Simulation summary

According to r2SCAN+rVV10, Zn2ScSbS6 (space group No. 146) has a calculated band gap of 0.82 eV.
At the PET-OMAD-S (machine-learned potential) level, W2IrRu (space group Cmmm) shows a bulk modulus of 321 GPa.
According to PET-OMat-S (machine-learned potential), V3TaTi2C4 (space group No. 5) has a formation energy of -0.66 eV/atom.
According to AM05, MgIn2 (space group Cmmm) has a volume of 24.0 Å³/atom.
At the r2SCAN meta-GGA level, Al3PAsSb (space group No. 8) shows a mean electron effective mass of 0.33 m_e.
At the HISS level, chalcopyrite InAgS2 (+2% uniaxial strain along [100]) shows a lowest optical phonon at the zone centre (negative if imaginary) of 41.80 cm⁻¹.
At the OFR2 level, Ta2WSi6 (space group C222) shows a density of states within about 0.2 eV of the Fermi level of 0.271 states/eV per atom.
According to MACE-MPA-0 (machine-learned potential), IrCa2H5 (space group No. 107) (remark: without LO-TO splitting) has a highest zone-center phonon frequency of 1881 cm-1.
At the r2SCAN meta-GGA level, AlGa4Sb5 (space group No. 119) shows a mean electron effective mass of 0.04 m_e.
According to DD-r2SCANH, TiBaN2 (space group No. 129) has a calculated band gap of 1.69 eV.
At the DFT (PBEsol) level, AlCdSbTe (space group No. 160) shows a shear modulus (Hill average) of 20.84 GPa, a Young's modulus (Hill average) of 54.49 GPa, an elastic constant C11 of 77.74 GPa, an elastic constant C12 of 32.17 GPa and an elastic constant C13 of 29.14 GPa.
At the DFT (PBEsol) level, rock-salt MgSe (space group Fm-3m) (-4.5% uniaxial strain along [111]) shows an energy relative to the unstrained cell of 13.84 meV/atom and a uniaxial stress, positive in tension of -4.759 GPa.
According to HSE12, Ru2Ta (space group No. 65) has a volume of 14.8 Å³/atom.
According to r2SCAN meta-GGA, Al8Zr3Lu (space group No. 156) has a formation energy of -0.59 eV/atom.
Measurements on unstrained KN3 (I4/mcm) find a volume of 16.62 Å³/atom (diffraction). According to r2SCAN meta-GGA, tetragonal KN3 (-1% uniaxial strain along [100]) has a volume of 16.2 Å³/atom.
At the PET-OMat-S (machine-learned potential) level, Zn2HgCdSe4 (space group No. 8) shows a volume of 26.9 Å³/atom.
According to evGW0@r2SCAN, PbSnSr6NF (space group No. 216) has a calculated smallest direct gap of 0.540 eV.
At the r2SCAN+SOC level, SrCu3 (space group R-3m) shows a volume of 19.8 Å³/atom.
At the r2SCAN meta-GGA level, AlGaN2 (space group No. 160) (-1% biaxial strain in the (0001) plane) shows a lowest optical phonon at the zone centre (negative if imaginary) of 182.1 cm⁻¹, a mean lattice thermal conductivity at 300 K of 169.2 W/(m K), a lattice thermal conductivity across the c axis at 300 K of 190.8 W/(m K), a lattice thermal conductivity along the c axis at 300 K of 126.1 W/(m K) and a mean lattice thermal conductivity at 300 K with a single isotope of each element of 186.4 W/(m K).
According to HISS, BaSiF6 (space group No. 225) (+1.5% biaxial strain in the (001) plane) has a calculated band gap of 9.99 eV.
According to rVV10, Bi4As2Se3 (space group P-3m1) (-3% uniaxial strain along [1-100]) has an energy relative to the unstrained cell of 5.824 meV/atom and a uniaxial stress, positive in tension of -2.101 GPa.
At the r2SCAN meta-GGA level, GaPOS3 (space group No. 1) (-1.2% uniaxial strain along [001]) shows a lattice constant a of 5.248 Å, a lattice constant b of 5.621 Å, a lattice constant c of 5.611 Å, a density of 2.816 g/cm³, a mean distance to the nearest neighbour of 1.855 Å and a shortest distance from S to its first shell of neighbours of 2.041 Å.
As measured, GaCuO2 (R-3m) at ambient pressure has a volume of 11.32 Å³/atom (diffraction). At the r2SCAN meta-GGA level, delafossite GaCuO2 (at 5 GPa) shows a volume of 10.6 Å³/atom.
According to r2SCAN+D3(BJ), GaAlSc2N4 (space group No. 160) has a hole mass (harmonic mean over directions) of 0.686 m_e.